Simulation summary

PBEsol gives Al4AsSb3 (P-4m2, #115) (remark: doubtful) a mean electronic relative permittivity of 11.83, a mean lattice thermal conductivity at 300 K of 26.94 W/(m K), a lattice thermal conductivity across the c axis at 300 K of 28.81 W/(m K), a lattice thermal conductivity along the c axis at 300 K of 23.20 W/(m K), a mean lattice thermal conductivity at 300 K with a single isotope of each element of 27.38 W/(m K) and a long-wavelength refractive index (mean over directions) of 3.440. r2SCAN predicts that wurtzite AlSb (under biaxial strain of -0.75% in the (0001) plane) (remark: without LO-TO splitting) has a highest zone-center phonon frequency of 328 cm-1. Experiment gives unstrained AlSb (F-43m) a highest zone-centre phonon of 319 cm⁻¹ (infrared reststrahlen reflectivity). LDA predicts that Zr4PdHg (P4/mmm, #123) has a lowest optical phonon at the zone centre (negative if imaginary) of 77.07 cm⁻¹. r2SCAN gives rhombohedral LaAlO3 (+2.4% axial strain in the [1-100] direction) a volume of 11.1 Å³/atom. Experimentally, unstrained LaAlO3 (R-3c) has a volume of 10.85 Å³/atom (diffraction). LAK gives L12 Fe3Ga (under biaxial strain of +1% in the (001) plane) a calculated band gap of 0.00 eV. PET-MAD-S 1.6 (machine-learned potential) gives Tl3BiSe4 (I4/mmm, #139) an elastic constant C44 of 10.80 GPa, a Poisson's ratio (Hill average) of 0.335, a longitudinal speed of sound in a polycrystal of 2.685 km/s, a transverse speed of sound in a polycrystal of 1.336 km/s and an elastic Debye temperature of 146.1 K. PBEsol gives NbCrN (P4/nmm, #129) (-2% axial strain in the [001] direction) a volume of 10.8 Å³/atom. Experiment gives unstrained NbCrN (P4/nmm) a volume of 11.36 Å³/atom (diffraction). PET-OMAD-S (machine-learned potential) predicts that Ag2Al (P21/m, #11) has a formation energy of -0.10 eV/atom. HSE06+D3(BJ) predicts that ZrSnSe4 (P2/m, #10) (remark: without LO-TO splitting) has a highest zone-center phonon frequency of 268 cm-1. r2SCAN predicts that Ag2MnSiS3Se (Cm, #8) (remark: without LO-TO splitting) has a highest zone-center phonon frequency of 490 cm-1. PBEsol gives Mg3Zn2Se2Te3 (Imm2, #44) (remark: doubtful) a hole mass (harmonic mean over directions) of 0.355 m_e. mBJ predicts that BaCa3Ge8 (R32, #155) (-1.5% axial strain in the [0001] direction) has a calculated band gap of 0.00 eV. HSE06+D3(BJ) gives Bi2Sb2S3Se3 (R3m, #160) a volume of 25.1 Å³/atom. r²SCAN+D4 gives Ba2Ag2O3 (C2/m, #12) (remark: doubtful) a hole mass (harmonic mean over directions) of 1.855 m_e. MACE-MPA-0 (machine-learned potential) predicts that ScGa4N5 (I-4m2, #119) has a formation energy of -0.70 eV/atom. WC gives Sr2AuAl (R3m, #160) an elastic constant C13 of 18.82 GPa, an elastic constant C33 of 21.94 GPa, an elastic constant C44 of 4.36 GPa, a Poisson's ratio (Hill average) of 0.363, a longitudinal speed of sound in a polycrystal of 2.730 km/s and a transverse speed of sound in a polycrystal of 1.267 km/s.